Crystal  Space group  Case  Functional  Remark  Result  expt.
LaZnSi(100)  I-4m2  t_film = 4.2 Å  HISS+SOC  -  calculated min. direct gap 0.402 eV  -
CdAl4As4Se(11-20)  R3m  t_film = 6.1 Å  HSE06  -  calculated min. direct gap 1.138 eV  -
AuHgS  C2/m  -  HSE12  -  calculated min. direct gap 1.801 eV  -
Cs2PdH2  Pnnm  (001) surface, 8.1 Å film  HSE06  -  calculated min. direct gap 2.224 eV  -
A-type yttrium oxide(10-11)  -  t_film = 22.1 Å  PBEsol  -  calculated min. direct gap 0.611 eV  bulk Y2O3 (bixbyite, Ia-3): band gap 5.5 eV
MgAg2SiS4  I-42m  -  MS0  -  calculated min. direct gap 2.152 eV  -
β-sodium borohydride(110)  P42/nmc  t_film = 9.0 Å  sX-LDA  -  calculated min. direct gap 6.857 eV  -
MgBiS2Br  -  thin (100)-oriented layer, slab thickness of about 13 Å, indexed in the ordered cell, Bi atoms nearest the surface replaced with In  HISS  -  calculated min. direct gap 3.042 eV  -
TiGeO4  C2/m  (100) surface, 14.0 Å film  LDA  -  calculated min. direct gap 2.320 eV  -
PbCdSnS3(11-20)  P3m1  t_film = 4.0 Å  sX-LDA  -  calculated min. direct gap 2.353 eV  -
barium copper sulfur fluoride(100)  P4/nmm  t_film = 8.1 Å  r2SCAN+D4+SOC  -  calculated min. direct gap 2.156 eV  BaCuSF (P4/nmm): band gap 3.2 eV (298 K, bulk, undoped)
NaRhS2(10-10)  P-3m1  t_film = 9.3 Å  WC  doubtful: the gap is so narrow that the bands may be crossed or inverted  calculated min. direct gap 0.106 eV  -
RhSeI  P21/m  two-dimensional (2D) nanosheet, 1L nanosheet  HSE06+D3  -  calculated min. direct gap 2.061 eV  -
ordered Sr0.8Ca0.2S(100)  I4/mmm  t_film = 4.2 Å  HSE06  -  calculated min. direct gap 3.571 eV  -
ordered In0.5Ga0.5F3(11-20)  R-3  t_film = 7.8 Å  HSE06  -  calculated min. direct gap 5.705 eV  -
LuNbO4  C2/m  (001) surface, 20.2 Å film  PBEsol  -  calculated min. direct gap 3.361 eV  -
Sr2Sn  -  thin (001)-oriented layer, approximately 10 Å thick, with Ba on the outermost Sr sites  HISS  -  calculated min. direct gap 0.482 eV  -
AsS2  C2  two-dimensional (2D) nanosheet, 2 layers thick  HISS  -  calculated min. direct gap 3.685 eV; harmonic average of the effective mass of holes over crystal directions 0.581 m₀  -
RbSnCl3  Amm2  -  HSE06  -  calculated min. direct gap 1.223 eV; harmonic average of the effective mass of holes over crystal directions 0.108 m₀  -
Ba2OsH6(111)  Fm-3m  t_film = 9.2 Å  vdW-DF2  doubtful: the pseudopotential, basis or grid may have caused an error  calculated min. direct gap 2.038 eV  -
hexagonal potassium bismuthide(0001)  P63/mmc  t_film = 21.7 Å  HSE06  -  calculated min. direct gap 0.575 eV  -
ordered Sb2Se0.5Te2.5  P2/m  two-dimensional (2D) nanosheet, 2 layers thick  LDA  -  calculated min. direct gap 0.486 eV  -
Ta3TeI7  P63mc  two-dimensional (2D) nanosheet, 2 layers thick  MGGAC  -  calculated min. direct gap 0.174 eV  -
ZrPtSe2Te2  Cm  two-dimensional (2D) nanosheet, 2 layers thick  LDA  doubtful: the gap is so narrow that the bands may be crossed or inverted  calculated min. direct gap 0.339 eV  -